formula  space group  case  method  result  measured
KY$_2$FeO$_6$  R-3, no. 148  -  GGA-PBEsol  C44 31.99 GPa; maximum spin magnetic moment on a single atom 2.193 μB; ν (Hill average) 0.249; isotropic aggregate V$_P$ 5.254 km s⁻¹; transverse sound velocity v$_t$ of the polycrystalline aggregate 3.038 km s⁻¹; Debye temperature from elastic constants 418.9 K  -
LiRuF$_6$  P312, no. 149  under biaxial strain of -1.2% in the (0001) plane  DFT-LDA  maximum spin magnetic moment on a single atom 1.482 μB  -
HgMg$_2$ZnSeTe$_3$  Amm2, no. 38  -  LAK  calculated min. direct gap 1.067 eV  -
La2BiSb  P4/mmm  -  HSE  density of electronic states g(E) within roughly 0.2 eV on either side of the Fermi level 0.071 states/eV per atom; shear modulus (VRH average) 32.12 GPa; Hill-averaged Young's modulus 80.40 GPa; C11 94.39 GPa; C12 51.93 GPa; C13 15.36 GPa  -
ZrPtSSe$_3$  P3m1, no. 156  under biaxial strain of +1.5% in the (0001) plane  HSE06+D3(BJ)  average volume per atom 22 Å^3/atom  -
K2Li3I5  C2/m  -  MACE-MPA-0+D3(BJ) (machine-learned potential)  bulk modulus B 16 GPa  -
Al2B3N5  Imm2  -2% biaxial strain in the (001) plane  GGA-PBEsol  strain energy 10.62 meV atom⁻¹; avg. in-plane stress (+ = tension) -11.34 GPa  -
Y$_2$CBr$_2$  R-3m, no. 166  strained +2.4% in shear between [11-20] and [0001]  PET-MAD-S 1.6+D3(BJ) (machine-learned potential)  strain energy 0.384 meV atom⁻¹; shear stress σ$_s$ 0.220 GPa  -
GdCo2Si2  P4/mmm  on the lattice of GdIr2Si2  GGA-PBEsol  net magnetic moment μ 0.1 Bohr magnetons per atom  -
TiIrZnAl  F-43m, no. 216  -  PET-OMat-S (machine-learned potential)  bulk modulus B 166 GPa  -
L12 TaCo$_3$  -  -  PET-MAD-S 1.6 (machine-learned potential)  average volume per atom 12 Å^3/atom  volume = 12.36 Å³/atom (diffraction)
Rb2HOBr  P21/m  -  optPBE-vdW  average volume per atom 27 Å^3/atom  -
Sr$_3$PtO$_4$  I4/mmm, no. 139  -  r²SCAN  average volume per atom 16 Å^3/atom  -
wurtzite BeTe  P6$_3$mc, no. 186  -  N12-SX  calculated band-gap energy 2.9 eV  BeTe (zinc blende, F-43m): band gap = 2.8 eV (300 K, indirect, optical reflection)
Sn$_2$GeSe$_2$S  Cm, no. 8  -  HSE  hole effective mass m$_h$* harmonically averaged over directions 0.187 m0; mixing enthalpy with respect to P3m1 Sn$_2$GeSe$_3$ and P3m1 Sn$_2$GeS$_3$ 0.941 meV atom⁻¹  -
GaAlNAs  P222$_1$, no. 17  -  GGA-PBEsol  average volume per atom 16 Å^3/atom  -